We ran LAK on rock-salt SY (Fm-3m) and found that its unit-cell parameter a is 5.588 Å. In experiments on it, a = 5.466 Å (NaCl type).
When alpha-O5V2 (Pmmn) is calculated with HSE06, the calculated Eg^dir is 4.07 eV. Experimentally, it has a smallest direct gap of 2.3 eV (powder, diffuse reflectance).